CeCrB4 (Pbam): calculated and measured properties

### Band gap
| source | value | notes |
|---|---|---|
| measured | 0 eV | metallic, no gap |
| DFT (r2SCAN) | 0.00 eV | calculated |